Calculated properties

orthorhombic ordered MoS₁.₅Se₀.₅ (Pmm2), Cl(Se), 1 in 4
functional: HSE06
calculated widest gap in the density of states around EF: 0.519 eV
calculated occupied-unoccupied gap: 0.000 eV
total spin magnetic moment of the cell: 1 μB
largest atomic spin magnetic moment: 0.312 μB
experiment: MoS1.5Se0.5 (alloy, P63/mmc): optical gap = 1.79 eV (1 layer, photoluminescence)

rhombohedral lanthanum triiodide (R3̄)
functional: r2SCAN+rVV10
mean atomic volume: 47.6 Å³/atom